Q: What does r2SCAN + spin-orbit coupling give for platinum pyrophosphate (No. 14)?
A: The intrinsic S at T = 900 K (DOS scattering model) is -1086 μV/K.

Q: What does r²SCAN give for ZrFe2 on 3C-SiC(001)?
A: The interfacial energy σ is 1.94 J/m^2.

Task: estimate the r²SCAN result for NpRb4O6 (No. 167).
Answer: m_e*[001] 32 mₑ

Q: What does r²SCAN give for In3Ir2Ca2 (No. 12)?
A: The Ir quadrupolar coupling magnitude is 408 MHz and the highest-frequency Ir NQR line is 222 MHz.

Q: What does HSE06 + spin-orbit coupling give for CB electrons in trigonal barium disilicide (No. 164)?
A: The thermoelectric power (TEP) at 600 K with doping of 1e+18 per cubic centimetre is -4 μV/K, the thermoelectric power (TEP) at 600 K with doping of 1e+19 per cubic centimetre is -4 μV/K, the thermoelectric power (TEP) at 600 K with doping of 1e+20 per cubic centimetre is -4 μV/K and the thermoelectric power (TEP) at 600 K with doping of 1e+21 per cubic centimetre is -10 μV/K.

Q: What does r2SCAN+rVV10 give for Mn3VSe4 (Cmm2)?
A: The mean atoms-in-molecules (AIM) basin volume for Mn is 14.7 Å3, the mean atoms-in-molecules (AIM) basin volume for V is 12.4 Å3 and the mean atoms-in-molecules (AIM) basin volume for Se is 35.0 Å3.

Task: estimate the HSE06 with a spin-orbit shift result for a BiI3/BiClTe van der Waals heterostructure.
Answer: computed bandgap of BiClTe 1.337 eV and computed bandgap of BiI3 2.035 eV

Task: estimate the r2SCAN+rVV10 result for a film of BaAu2P4(111) on Sb2S3(100).
Answer: separation work 0.57 J/m^2 and dipole potential step across the interface -0.73 eV

Q: What does HSE06 + spin-orbit coupling give for trigonal GST-147?
A: The intrinsic S at T = 600 K (DOS scattering model) is 37 μV/K and the intrinsic S at T = 900 K (DOS scattering model) is 20 μV/K.

Task: estimate the r2SCAN with HSE06 band edges result for Y vacancy in spinel Y2MgS4 (Fd-3m) (remark: further charges may be stable).
Answer: transition level ε(+1/-2) measured from the VBM 1.37 eV, transition level ε(+1/-2) measured down from the CBM 1.41 eV, transition level ε(-2/-3) measured from the VBM 1.66 eV and transition level ε(-2/-3) measured down from the CBM 1.12 eV

Q: What does r2SCAN with HSE06 band edges give for a F dopant on an O site in Nb3CuO8 (No. 14) (site 4e at 0.15 0.07 0.45, in the growth that favours it most) (remark: further charges may be stable)?
A: The defect formation energy E^f for a mid-gap Fermi level is 1.09 eV.

Q: What does r2SCAN with HSE06 band edges give for a W dopant on a Sb site in SnBiSbO6 (No. 149) (in the growth that favours it most) (remark: further charges may be stable)?
A: The defect formation energy E^f for a mid-gap Fermi level is 0.48 eV.

Task: estimate the DD-RSH-CAM result for a Br dopant on a S site in Cu4Bi4S9 (No. 62) (site 4c at 0.03 0.25 0.88).
Answer: transition level ε(+1/0) measured from the VBM 1.73 eV and transition level ε(+1/0) measured down from the CBM 0.00 eV

Q: What does r²SCAN give for PdIrRh (No. 59)?
A: The principal component of the electric field gradient at the iridium site is -1.63 ×10²¹ V/m², the Ir quadrupolar asymmetry parameter η_Q is 0.00, the Ir quadrupolar coupling magnitude is 32.1 MHz and the highest-frequency Ir NQR line is 16.0 MHz.

Task: estimate the r²SCAN result for IrIn2O6 (No. 136).
Answer: rms vibrational amplitude of indium along a single axis at T = 0 K 0.034 angstrom, rms vibrational amplitude of iridium along a single axis at T = 0 K 0.025 angstrom and rms vibrational amplitude of oxygen along a single axis at T = 0 K 0.056 angstrom

Task: estimate the r2SCAN+rVV10 and r2SCAN result for HgCd2Se2S (Cmc21).
Answer: polaron mass for holes 0.98 mₑ

Task: estimate the r²SCAN result for Ir2Rh2FeY2B4 (No. 69).
Answer: principal component of the electric field gradient at the iridium site 25.7 ×10²¹ V/m², Ir quadrupolar asymmetry parameter η_Q 0.71, Ir quadrupolar coupling magnitude 507 MHz and highest-frequency Ir NQR line 274 MHz

Q: What does r²SCAN give for Ir2BaGe2 (No. 139)?
A: The principal component of the electric field gradient at the iridium site is 10.6 ×10²¹ V/m² and the Ir quadrupolar asymmetry parameter η_Q is 0.00.

Q: What does r2SCAN+rVV10 give for the 197Au Mössbauer spectrum of Bi4AuNi (No. 15)?
A: The Au quadrupole splitting is 1.22 mm/s, the principal component of the electric field gradient at the gold site is 11.3 ×10²¹ V/m² and the Au quadrupolar asymmetry parameter η_Q is 0.39.

Task: estimate the GW (G₀W₀@r2SCAN) result for Ag2BaGeSe4 (No. 23).
Answer: computed minimum direct energy gap 1.34 eV, computed SOC-corrected band gap 1.28 eV and computed direct gap E_g,dir with spin-orbit coupling included 1.35 eV
Experimentally, Ag2BaGeSe4 (I222) has a band gap of 1.57 eV (298 K, diffuse reflectance).

Task: estimate the r²SCAN result for IrTiSi (No. 189).
Answer: Ir quadrupolar coupling magnitude 73.7 MHz and highest-frequency Ir NQR line 37.5 MHz

Task: estimate the r2SCAN+U result for goethite (iron oxyhydroxide) (No. 62) (at 600 K).
Answer: 4ph percentage of the scattering rate of heat-carrying modes 8 and Wigner coherence term as a percentage of total κ_L 8

Q: What does r2SCAN+U+rVV10 give for CoKRbCl4 (No. 11)?
A: The mean-field transition temperature T_MF is 2.9 K.

Q: What does r²SCAN give for K2AuI5O15 (No. 36)?
A: The Au quadrupolar coupling magnitude is 206 MHz and the highest-frequency Au NQR line is 103 MHz.